Computed values

Crystal; Space group; System; observed; Theory; Remark; Ionisation energy [eV]
LaAlO3 (lanthanum aluminum oxide); I4/mcm; (100) surface plane, t_film = 5.4 Å; -; PBEsol+D3; -; 5.66
KLaTi2O6(100) slab; I-42m; t_film = 10.9 Å; -; DFT (PBEsol); -; 6.21
Sc2Ge2S5; -; sheet; -; hybrid DFT (HSE06); -; 6.35
Sb4SSe3Te2; Cm; 2D slab, thickness of 2 layers; -; r2SCAN+D3(BJ); doubtful; 5.75
α-quartz SiO2; P3121; (0001) surface, 10.9 Å film; SiO2 (amorphous): ionisation energy 9.4 eV; PW91; -; 8.43
GaBP2; P3m1; (11-20) surface, 5.2 Å film; -; PBE+D4; -; 5.37
Al5InAs6(010) slab; Cm; t_film = 18.3 Å; -; DFT (PBEsol); -; 5.26
chalcopyrite AgGaS2; I-42d; (110) surface, 7.9 Å film; -; DFT (PBE); -; 5.91
AsSbSTe2; R3m; 2D slab, 1L nanosheet; -; PBE0@PBE; -; 5.33
Sr2CaF6(11-20) slab; P-3m1; t_film = 3.9 Å; -; DFT-LDA; -; 7.42
PtSSe; P2_1/m; 2D slab, thickness of 2 layers; -; PBE+D3(BJ); -; 5.12
hexagonal La2O3; P-3m1; (0001) surface, 12.4 Å film; -; r2SCAN+D3(BJ)-ATM; -; 5.73
cubic CsO4Cl; F-43m; (001) surface, 12.1 Å film; -; PBE0@PBE; -; 8.75
ScAlN2; R-3m; (11-20) surface, 7.6 Å film; -; BLYP; -; 3.23
thortveitite-type magnesium diarsenate(110) slab; -; t_film = 5.2 Å; -; PBE+D3; -; 7.29
PbSnO2; P4mm; sheet, 2 layers; -; hybrid DFT (HSE06); doubtful; 6.01
wurtzite indium(III) arsenide(10-10) slab; -; t_film = 7.4 Å; InAs (F-43m): ionisation energy 5.31 eV (photothreshold); RPBE; -; 4.72
B1 zinc(II) oxide(110) slab; -; t_film = 13.8 Å; ZnO (P63mc): ionisation energy 7.3 eV (n-type, photoelectric emission); BLYP; -; 5.01
MgZn2O3; Imm2; (010) surface, 14.7 Å film; -; DFT (r2SCAN); -; 6.26
rutile titania(101) slab; P4_2/mnm; t_film = 5.0 Å; TiO2 (P42/mnm): ionisation energy 8 eV ((110) face); hybrid DFT (HSE06); -; 8.01
Ge (germanium); -; (001) surface plane, d_slab = 17.1 Å, hydrogen termination; -; r2SCAN+D3(BJ); -; 4.58
CdI2-type platinum(IV) selenide; -; 2D slab, thickness of 2 layers; -; DFT (PBEsol); -; 4.82
CsI (caesium iodide); -; film, in (110) orientation,, approx. thickness 11 Å, Tl instead of the outermost Cs; -; DFT-LDA; -; 6.03
zinc-blende ZnSe; F-43m; (110) surface, 15.9 Å film; ionisation energy 6.82 eV ((110) face, photothreshold); HSE06@PBE; -; 6.33